Calculated properties

CsRbNaYCl6 (space group F-43m) (-2.4% biaxial strain in the (001) plane, other dimensions held) was studied in MACE-MPA-0 (machine-learned potential), where its E_strain equals 6.128 meV per atom and its average in-plane stress (tensile positive) equals -1.378 GPa.

Within HSE06 hybrid DFT, Ti4RuAu (space group P4/mmm, No. 123) (under uniaxial strain of +3.6% in the [001] direction) is found to have a calculated VBM–CBM gap of 0.00 eV.

Within MACE-MPA-0 (machine-learned potential), Si5Sn (space group Cmmm, No. 65) (remark: doubtful: it relaxed to a cell whose proportions differ from the given one's by over 8%) is found to have a ΔE_f of 0.50 eV atom⁻¹.

VSn2 (space group P6222, No. 180) was studied in r2SCAN meta-GGA, where its magnetization M equals 0.33 Bohr magnetons per atom.

Within SevenNet-l3i5 (machine-learned potential), AlAsO4 (space group C2221) (-2% biaxial strain in the (001) plane) is found to have an E_strain of 1.763 meV per atom and an average in-plane stress (tensile positive) of -0.880 GPa.

ordered Hf2TiSi0.5Ge1.5 (space group Amm2, No. 38) (under uniaxial strain of -2.4% in the [100] direction) was studied in GGA-PBEsol, where its average volume per atom equals 17.2 A^3/atom.

HfTi2SnS8 (space group P3m1, No. 156) (P = 2 GPa) was studied in rVV10 (remark: doubtful: the gap is so narrow that the bands may be inverted), where its electron band mass equals 1.03 m_0.

Hg3Mn4S3Te4 (space group R3m, No. 160) was studied in PET-OMat-S (machine-learned potential), where its ΔE_f equals -0.18 eV atom⁻¹.

Within r2SCAN meta-GGA, ordered Zn0.2Hg0.8Se0.4Te0.6 (space group Cm, No. 8) is found to have a unit-cell edge length a of 23.30 Å, a b-axis length of 4.456 Å, a c of 6.292 Å, a mass density of 7.429 g/cm^3, a mean nearest-neighbour distance of 2.671 Å and a lattice angle β of the conventional cell of 105.5 deg.

Within r2SCAN0, CI3F (space group Pnma, No. 62) is found to have a calculated VBM–CBM gap of 3.71 eV.

Within r2SCAN+D3(BJ), C13H10N4O5 (space group C2, No. 5) is found to have a calculated VBM–CBM gap of 2.03 eV.

orthorhombic elemental iodine was studied in PET-MAD-S 1.6+D3(BJ) (machine-learned potential), where its average volume per atom equals 40.4 A^3/atom. When it is measured, the volume is 42.63 Å³/atom (diffraction).

Within HSE06+D3(BJ), Ta2PdS6 (space group C2/m) (+1.5% biaxial strain in the (001) plane, other dimensions held) is found to have a calculated lowest direct band-gap energy E_dir of 0.874 eV.

FeCo2Ni (space group P4/mmm, No. 123) was studied in MACE-MPA-0 (machine-learned potential), where its ΔE_f equals -0.01 eV atom⁻¹.

Within r2SCAN meta-GGA, KHf2PbO6 (space group C2/c, No. 15) is found to have a DOS near E_F (about ±0.4 eV) of 0.211 states/eV per atom.

BaAuCu2 (space group R-3m, No. 166) was studied in r2SCAN+rVV10, where its DOS near E_F (about ±0.2 eV) equals 0.493 states/eV per atom and its avg. Fermi velocity v_F equals 5.066 10⁵ m/s.